Calculated properties

When LiTa3O8 (C2/c) is calculated with hybrid DFT (HSE06), the calculated least direct gap is 5.08 eV and the calculated band gap with spin-orbit coupling is 4.96 eV.
We ran hybrid DFT (HSE06) on K₂CaP₂O₆ (No. 12) and found that its calculated least direct gap is 7.22 eV.
We ran hybrid DFT (HSE06) on MgHgCd₂S₄ (No. 31) and found that its calculated least direct gap is 2.31 eV.
When YVO₂(SeO₃)₂ (No. 39) is calculated with hybrid DFT (HSE06), the calculated least direct gap is 2.56 eV and the calculated band gap with spin-orbit coupling is 2.54 eV. Experimentally, it has a band gap of 2.7 eV (powder, UV-vis diffuse reflectance).
We ran r2SCAN+rVV10 on La3In5O12 (Ia-3d) and found that its calculated least direct gap is 2.71 eV.
When Ba₂PrSbO₆ (No. 148) is calculated with hybrid DFT (HSE06) (remark: 4f levels left out), the calculated least direct gap is 5.81 eV.
We ran hybrid DFT (HSE06) on barium bismuth tantalate (No. 139) and found that its calculated least direct gap is 3.97 eV and its calculated band gap with spin-orbit coupling is 3.23 eV.
When dysprosium aluminum borate (No. 155) is calculated with hybrid DFT (HSE06) (remark: 4f levels left out), the calculated least direct gap is 7.53 eV.
When HgP4 (P-3m1) is calculated with hybrid DFT (HSE06), the calculated least direct gap is 0.83 eV.
When CuAu-ordered GaAlAs₂ (No. 115) is calculated with r2SCAN+rVV10, the calculated least direct gap is 1.57 eV.
When BaBi₂O₆ (No. 162) is calculated with hybrid DFT (HSE06), the calculated least direct gap is 2.85 eV and the calculated band gap with spin-orbit coupling is 2.84 eV. In experiments on it, the band gap is 1.93 eV (PbSb2O6 type) and the band gap is 2.6 eV (powder, 295 K, diffuse reflectance).
When wurtz-stannite Ag₂CdGeS₄ is calculated with hybrid DFT (HSE06), the calculated least direct gap is 1.79 eV. In the lab, Ag2CdGeS4 (Pna21) shows an optical gap of 2.32 eV (at an unstated temperature, by diffuse reflectance spectroscopy).